Simulation summary

compound	space group	system	theory	remark	result	measured
TaMoSe2S2	P3m1	4 + 4 superlattice	optB88-vdW	doubtful: it includes the strain energy of another functional's geometry	formation energy -0.92 eV/atom	-
Ga4P2AsSb	#82	-	PBEsol	-	lattice constant a 5.663 Å; lattice constant c 11.27 Å; density 4.938 g/cm³; mean distance to the nearest neighbour 2.406 Å; mean distance from Ga to its 4 nearest neighbours 2.452 Å	-
Fe2CuNi	P4/mmm	-	MACE-MPA-0 (machine-learned potential)	-	volume 11.7 Å³/atom	-
Bi2Te3	-	sheet, two layers, turned 180°, Te over a deeper Te	rSCAN	doubtful	ionization energy 5.14 eV	-
HgPbMg2Se4	#156	m/n superlattice, m = 3, n = 3	r2SCAN	-	mean electron effective mass 0.19 m_e	-
TaWS4	#187	-	PBE+D3(BJ)	-	volume 18.1 Å³/atom	-
Mg2LiAu	#164	m/n superlattice, m = 3, n = 3	PBEsol	-	density of states within about 0.4 eV of the Fermi level 0.314 states/eV per atom	-
WMoSe2S2	P-6m2	2 + 2 superlattice	PBE+D3(BJ)	-	mean electron effective mass 0.63 m_e	-
Pd2NiPtGe4	#6	m/n superlattice, m = 1, n = 1	WC	-	density of states within about 0.4 eV of the Fermi level 0.296 states/eV per atom	-
In2MnAlO6	#164	m/n superlattice, m = 2, n = 2	PBEsol	-	volume 11.2 Å³/atom	-
FeB	#63	-	PBE	-	volume 8.0 Å³/atom	FeB (Pnma): volume 8.23 Å³/atom (300 K, diffraction)
TaMoS4	#8	-	r2SCAN+D3(BJ)	-	volume 18.5 Å³/atom	-